First-principles data

In the lab, Mg2SiO4 (Pnma) shows a formation enthalpy of -2176.9 kJ/mol (single crystal, 298.15 K, HF solution calorimetry). forsterite (Mg2SiO4) was studied in PBE+D3, where its energy of formation equals -2.90 eV/atom.

Within HSE06, EuIrGe3 (europium iridium germanide) (I4mm) is found to have an energy of formation of -0.62 eV/atom.

Within PBE+D3, YNiC2 (yttrium nickel carbide) (Amm2) is found to have an energy of formation of -0.38 eV/atom.

Within rev-vdW-DF2, pyrochlore La2Hf2O7 (Fd-3m) is found to have an energy of formation of -3.73 eV/atom.

In experiments on PbCl2 (Pnma), the formation enthalpy is -359.4 kJ/mol (C23, 298.15 K). Within r²SCAN, cotunnite (PbCl2) (Pnma) is found to have an energy of formation of -1.39 eV/atom.

In the lab, Ir2S3 (Pbcn) shows a formation enthalpy of -58.4 kcal/mol (298 K). Within r2SCAN-L, Ir2S3 (Pbcn) is found to have an energy of formation of -0.46 eV/atom.

Within revPBE, tetragonal zircon BiVO4 is found to have an energy of formation of -1.85 eV/atom.

Within r²SCAN, chalcopyrite CuAlSe2 is found to have an energy of formation of -0.75 eV/atom.

BaZnOS (Cmcm) was studied in HSEsol, where its energy of formation equals -1.99 eV/atom.

In experiments on ZrSi2 (Cmcm), the formation enthalpy is -159 kJ/mol (C49, 298 K). C49 ZrSi2 was studied in vdW-DF3-opt2, where its energy of formation equals -0.69 eV/atom.

In the lab, Li(H2SeO3)(HSeO3) (Pc) shows a formation enthalpy of -1371.7 kJ/mol (single crystal, 298.15 K, solution calorimetry). Li(H2SeO3)(HSeO3) (Pc) was studied in HSE06, where its energy of formation equals -1.05 eV/atom.

HfPtSn intermetallic (F-43m) was studied in rVV10, where its energy of formation equals -0.88 eV/atom.

In the lab, BiI3 (R-3) shows a formation enthalpy of -150 kJ/mol, or -0.389 eV/atom (298 K). Within revPBE+D3, rhombohedral BiI3 is found to have an energy of formation of -0.45 eV/atom.

In the lab, SeCl4 (C2/c) shows a formation enthalpy of -183.3 kJ/mol (298 K). β-SeCl4 was studied in BEEF-vdW, where its energy of formation equals -0.47 eV/atom.

Experimentally, PdAu3 (alloy, Fm-3m) has a formation enthalpy of -32 kJ/mol, or -0.082 eV/atom (298 K, direct reaction calorimetry). Within PET-OMat (a learned potential that was trained on PBE), at its own relaxed structure and not DFT's, L12 PdAu3 (Pm-3m) is found to have an energy of formation of -0.10 eV/atom.

cubic double perovskite Sr2AlNbO6 was studied in HSE06, where its energy of formation equals -3.10 eV/atom.

As measured, Rb2O (Fm-3m) has a formation enthalpy of -337 kJ/mol (cubic, 298 K). Within PET-MAD (a learned potential that was trained on r2SCAN), at its own relaxed structure and not DFT's, antifluorite Rb2O is found to have an energy of formation of -1.06 eV/atom.

Measurements on YTaO4 (P2/c) find a formation enthalpy of -2067 kJ/mol (M' monoclinic, powder, 298 K, oxide melt solution calorimetry with literature oxide enthalpies). Within revTPSS, M'-YTaO4 is found to have an energy of formation of -3.28 eV/atom.

Measurements on NdPO4 (P21/c) find a formation enthalpy of -1965 kJ/mol (monazite, powder, 298.15 K, high temperature drop solution calorimetry). NdPO4 (P21/c) was studied in PBE, where its energy of formation equals -2.96 eV/atom.

Measurements on BaO2 (I4/mmm) find a formation enthalpy of -630 kJ/mol, or -2.18 eV/atom (tetragonal, 298 K). Within r²SCAN, CaC2-type BaO2 is found to have an energy of formation of -2.09 eV/atom.

Experimentally, Mo2N (I41/amd) has a formation enthalpy of -69.61 kJ/mol (powder, 298 K, combustion calorimetry). Within vdW-DF3-opt2, Mo2N (molybdenum nitride) (I41/amd) is found to have an energy of formation of -0.42 eV/atom.

In experiments on ScIr2 (Fd-3m), the formation enthalpy is -199 kJ/mol (by direct synthesis calorimetry). Within RPBE, C15 ScIr2 is found to have an energy of formation of -0.74 eV/atom.

As measured, TaAl3 (I4/mmm) has a formation enthalpy of -95.3 kJ/mol, or -0.247 eV/atom (298 K, Knudsen effusion mass spectrometry). D022 TaAl3 was studied in OFR2, where its energy of formation equals -0.34 eV/atom.

Experiment gives As2O3 (P21/c) a formation enthalpy of -640.2 kJ/mol, or -1.327 eV/atom (monoclinic, 298 K). Within MACE-MPA-0 (a learned potential that was trained on PBE), at its own relaxed structure and not DFT's, claudetite (As2O3) is found to have an energy of formation of -1.15 eV/atom.

Nowotny chimney-ladder Mn15Si26 was studied in r2SCAN+rVV10, where its energy of formation equals -0.27 eV/atom.

BaY2ZnO5 (Pnma) was studied in PBE, where its energy of formation equals -2.87 eV/atom.

Experimentally, TiN (Fm-3m) has a formation enthalpy of -337.9 kJ/mol (fcc metal lattice, 298 K). Within PBE, osbornite (TiN) is found to have an energy of formation of -1.72 eV/atom.

Sr2CdGe2OS6 (P-421m) was studied in revPBE, where its energy of formation equals -1.18 eV/atom.

In experiments on Nb5Ga3 (I4/mcm), the formation enthalpy is -212 kJ/mol (powder, high-temperature direct synthesis calorimetry). Nb5Ga3 intermetallic (I4/mcm) was studied in r2SCAN+D3, where its energy of formation equals -0.42 eV/atom.

Within r²SCAN, rhombohedral AgTaO3 (R3c) is found to have an energy of formation of -2.24 eV/atom.

sodium beta-alumina (NaAl11O17) was studied in PBE, where its energy of formation equals -2.92 eV/atom.

NaSc(SeO3)2 (Pnma) was studied in PBE, where its energy of formation equals -1.72 eV/atom.